We ran hybrid DFT (HSE06) on rhombohedral thallium indium selenide in R-3m and found that its calculated least direct gap is 1.09 eV. In the lab, TlInSe2 (TlSe type, I4/mcm) shows a smallest direct gap of 1.36 eV (single crystal, forbidden direct transition, extrapolated to zero pressure, optical absorption). We ran DFT (r2SCAN) on α-TeO2 in P41212 and found that its calculated least direct gap is 3.50 eV. Measurements on it find a smallest direct gap of 3.79 eV (alpha-TeO2 (paratellurite), powder, diffuse reflectance spectroscopy). We ran hybrid DFT (HSE06) on tetragonal FeLaN2 in I-42d and found that its calculated least direct gap is 2.16 eV. We ran hybrid DFT (HSE06) on rhombohedral LiO4ScZn2 in R-3m and found that its calculated least direct gap is 4.07 eV, its density is 4.63 g/cm³ and its energy above competing phases is 52 meV/atom. When tetragonal HfMo4Na4O16 in I4_1/a is calculated with hybrid DFT (HSE06), the calculated least direct gap is 5.10 eV. When RbSO2F in P21/m is calculated with hybrid DFT (HSE06), the calculated least direct gap is 5.73 eV. We ran hybrid DFT (HSE06) on hexagonal gold monocyanide in P6mm and found that its calculated least direct gap is 2.22 eV. We ran r2SCAN+rVV10 on orthorhombic stannous selenide in Ama2 and found that its calculated least direct gap is 0.87 eV. In experiments on SnSe (orthorhombic layered Pmcn, Pnma), the smallest direct gap is 1.05 eV (300 K, polarised white-light reflection/transmission).